DFT results

B3LYP run on sodium metaborate (space group R-3c) finished: computed least direct gap = 6.14 eV
G₀W₀@HSE06 run on disilver chromate (space group Pnma), structure relaxed at the r²SCAN level finished: computed least direct gap = 2.73 eV
DD-r2SCANH with spin-orbit coupling run on CsSc(SeO3)2 (space group Pnma), on the r2SCAN structure finished: computed least direct gap = 7.49 eV; vs experimental value: optical gap 5.2 eV (298 K, UV-vis diffuse reflectance)
r2SCANh run on β-RuP4 (space group P-1), on the r2SCAN structure finished: computed least direct gap = 2.07 eV; vs experimental value: band gap 0.64 eV (h, triclinic, powder, 400 to 550 K, thermal gap, twice the resistivity activation energy, resistivity vs temperature)
r2SCANh run on BaEu2ZnO5 (space group Pnma) finished: computed least direct gap = 1.98 eV
HSE06, corrected for spin-orbit coupling run on (NH4)6Sb4(SO4)3F12 (space group P3) (remark: it relaxed far from the starting structure) finished: computed least direct gap = 5.54 eV
PBEsol run on zinc blende beryllium selenide finished: computed least direct gap = 4.23 eV; vs experimental value: smallest direct gap 5.5 eV (zincblende, direct gap at zone centre)
r2SCAN0 run on α-lithium iodate finished: computed least direct gap = 6.61 eV
CAM-B3LYP run on La3LuSe6 (space group Pnnm), on the r2SCAN+rVV10 structure finished: computed least direct gap = 3.66 eV; vs experimental value: band gap 1.26 eV (powder, diffuse reflectance)
HSE06 run on Zn2MoO4(TeO3) (space group P21) finished: computed least direct gap = 4.88 eV
HISS run on trilead tetraoxide (space group P42/mbc), structure relaxed at the r²SCAN level finished: computed least direct gap = 2.56 eV
HSE06 run on caesium iodate (space group R3m), structure relaxed at the r²SCAN level finished: computed least direct gap = 4.30 eV; vs experimental value: band gap 4.2 eV (powder)
HSE06 with spin-orbit coupling run on weissbergite (TlSbS2) (space group P-1), on the r2SCAN+rVV10 structure finished: computed least direct gap = 1.82 eV; vs experimental value: smallest direct gap 1.69 eV (300 K, reflectivity)
vdW-DF3-opt2 run on brownmillerite dicalcium ferrite finished: computed least direct gap = 0.21 eV
r2SCANh run on Ruddlesden–Popper Sr3Ti2O7 (space group I4/mmm), on the r2SCAN structure finished: computed least direct gap = 3.46 eV
PBE+U run on Li2Mo2O5(SeO3)2 (space group Pmn21) finished: computed least direct gap = 2.54 eV
B3LYP run on InPS4 (space group I-4), structure relaxed at the r²SCAN level finished: computed least direct gap = 3.91 eV; vs experimental value: band gap 3.44 eV
HSEsol run on CsMnBr3 (space group P63/mmc) finished: computed least direct gap = 4.67 eV
optB88-vdW run on 2H-molybdenum(IV) selenide finished: computed least direct gap = 1.35 eV; vs experimental value: smallest direct gap 1.47 eV (single crystal, optical absorption)
BEEF-vdW run on karrooite (magnesium dititanate) (space group Cmcm) finished: computed least direct gap = 2.87 eV; vs experimental value: band gap 3.4 eV (pseudobrookite)
r2SCANh run on lithium zinc orthophosphate (space group Cc) finished: computed least direct gap = 6.02 eV
r2SCANh run on Magnéli phase tetratitanium heptaoxide, r2SCAN+U relaxed structure finished: computed least direct gap = 0.95 eV
HSE06+D3 run on ottemannite Sn2S3 (space group Pnma) finished: computed least direct gap = 1.10 eV
r2SCAN+rVV10, corrected for spin-orbit coupling run on matlockite-type bismuth(III) oxychloride finished: computed least direct gap = 3.07 eV; vs experimental value: smallest direct gap 3.5 eV (298 K, optical absorption)